compound & space group & case & functional & remark & result & experimental value \\
\hline
Ca7Ge2S6 & #166 & - & r2SCAN+rVV10 & - & magnetic moment 0.00 μB/atom & - \\
Pt3Pb3Bi4(110) surface & #83 & - & DFT (r2SCAN) & - & surface energy 0.47 J/m2 & - \\
NbMnSb & #129 & - & DFT (r2SCAN) & - & volume 19.9 Å³/atom & - \\
scheelite-type AgTcO4 & - & - & DFT (r2SCAN) & - & formation energy -1.23 eV/atom & - \\
MgHfO3(0001) surface & #161 & - & DFT (r2SCAN) & may be polar & surface energy 1.93 J/m2 & - \\
SnS2 & #147 & - & hybrid DFT (HSE06) & - & computed least direct gap 2.41 eV & SnS2 (P-3m1): smallest direct gap 2.88 eV (optical measurement) \\
NH4Rb4Mn2Cl9(001) surface & #119 & against: CdTe & band alignment (HSE06, as a correction to r2SCAN+rVV10) & - & barrier for electrons from CdTe by HSE06 at the most stable face 3.29 eV; barrier for holes from CdTe by HSE06 at the most stable face 0.35 eV; limiting barrier from CdTe by HSE06 0.35 eV & - \\
CaPbV2O8 & #5 & - & DFT (r2SCAN) & - & bulk modulus 100 GPa & - \\
SrLaMnTaO6 & P21 & - & r2SCAN+U & - & largest atomic moment 4.22 μB; magnetisation 0.00 T; lead of parallel spins over the best other order -4 meV per magnetic atom & - \\
YCuAl & #189 & - & r2SCAN, from the Fermi surface & - & mean plasma frequency 3.83 eV & - \\
La3AlBr3 & #214 & - & hybrid DFT (HSE06) & - & computed band gap 0.00 eV & - \\
Li3Ga3N4 & #160 & - & hybrid DFT (HSE06) & - & computed band gap 2.92 eV & - \\
Y8Rh3Pt21 & #225 & - & DFT (r2SCAN) & the magnetic order is undecided & magnetic moment 0.00 μB/atom & - \\
ReC & #221 & - & DFT (r2SCAN) & - & density 14.23 g/cm³; cohesive energy 6.99 eV/atom; states at Fermi level 0.427 per eV per atom & - \\
Cr2Mo3O12 & #148 & - & DFT (r2SCAN) & - & largest atomic moment 2.32 μB; magnetisation 0.00 T; lead of parallel spins over the best other order -17 meV per magnetic atom & - \\
Ba10V6O25 & P-6 & (10-12) surface & r2SCAN+rVV10 & - & surface energy 0.74 J/m2 & - \\
Sc3Zr4Hg4B12 & #164 & - & DFT (r2SCAN) & - & mean surface energy of the equilibrium shape 0.80 J/m²; share of the equilibrium shape on its main form of face 75 %; flatness of the equilibrium shape 6.27; elongation of the equilibrium shape 1; formation energy of a 5 nm particle -0.683 eV per atom & - \\
Cd2Si3Se8 & #81 & - & DFT (r2SCAN) & - & volume 27.1 Å³/atom & - \\
Y2Cr2C3 & C2/m & neutral C vacancy & DFT (r2SCAN) & - & change of the net moment by a vacancy 0.01 μB & - \\
Ho2ScHfRe4Os4 & #156 & - & DFT (r2SCAN) & - & formation energy -0.36 eV/atom & - \\
Sr4La5In5Ta2O24 & #2 & - & DD-r2SCANH with spin-orbit coupling & - & computed band gap 5.52 eV & - \\
Sn6SiO8 & #186 & - & DFT (r2SCAN) & - & density-of-states mass of the electrons 1.00 mₑ; density-of-states mass of the holes 11.63 mₑ; electrons' least distance to the next band, among the states near their edge 0.55 eV; electron mass in the lightest direction 0.46 mₑ; electron mass in the heaviest direction 0.55 mₑ; distance from the electrons' edge to the other spin's 0.00 eV & - \\
Al3TaO7(-241) surface & #2 & - & DFT (r2SCAN) & - & ionization potential 7.66 eV & - \\
Zn3Ga2Sn2SiN8 & #7 & - & hybrid DFT (HSE06) & - & computed least direct gap 2.43 eV; computed band gap with spin-orbit coupling 2.43 eV & - \\